MnFe2Ni9 (space group P4/mmm), +1% biaxial strain in the (001) plane, other dimensions held / DFT-PBE / net magnetization: 1.2 μ_B/atom
AgCo (space group #187) / rSCAN / net magnetization: 0.9 μ_B/atom
FeMnNiPt (space group #47) / TPSS / net magnetization: 1.8 μ_B/atom
ordered FeSe0.5Te0.5 (space group #59), uniaxial [001] strain of -2.4%, laterally clamped / DFT-PBEsol / net magnetization: 0.7 μ_B/atom
Al2CoIr (space group #123) / DFT-PBE / net magnetization: 0.1 μ_B/atom
Br2Cr2OS (space group #25) / HSEsol / net magnetization: 1.0 μ_B/atom
PtNi (space group R-3m), on the lattice of PtCu / WC / net magnetization: 0.5 μ_B/atom [observed: unstrained Ni0.5Pt0.5 (alloy, Fm-3m): saturation moment per atom 0.22 μB (average moment per atom)]
Co3RuSi4 (space group R3) / DFT-PBEsol / net magnetization: 0.1 μ_B/atom
O6Pb2RuSn (space group #25) / vdW-DF-cx / net magnetization: 0.1 μ_B/atom
AuCoCu (space group #156), under 7.5 GPa pressure / rSCAN / net magnetization: 0.0 μ_B/atom
layered perovskite O4Sr2V, (110) in-plane biaxial strain of -1.5% / DFT-PBEsol / net magnetization: 0.1 μ_B/atom
CrCsF5 (space group #26) / PBE+U / net magnetization: 0.0 μ_B/atom